DFT results

Compound, Space group, System, Theory, Remark, Maximum zone-center phonon frequency (no LO-TO splitting) [cm^-1], experimental value
La2SSe2, Immm, -, PET-MAD-S 1.6+D3(BJ) (machine-learned potential), without LO-TO splitting, 238, -
TiS3, Cmcm, under biaxial strain of -0.75% in the (010) plane, GFN1-xTB (tight binding), doubtful: it relaxed to a cell whose proportions differ from the given one's by over 8%; without LO-TO splitting, 471, "unstrained TiS3 (P21/m): highest zone-centre phonon = 562 cm⁻¹ (298 K, Ag mode, Raman)"
wurtzite SiC, -, under biaxial strain of +0.8% in the (11-20) plane, r²SCAN, without LO-TO splitting, 830, "unstrained SiC (3-layer polytype, F-43m): highest zone-centre phonon = 795 cm⁻¹ (Raman)"
GaBr2I, P-1, 2 GPa, PET-MAD-S 1.6+D3(BJ) (machine-learned potential), without LO-TO splitting, 319, -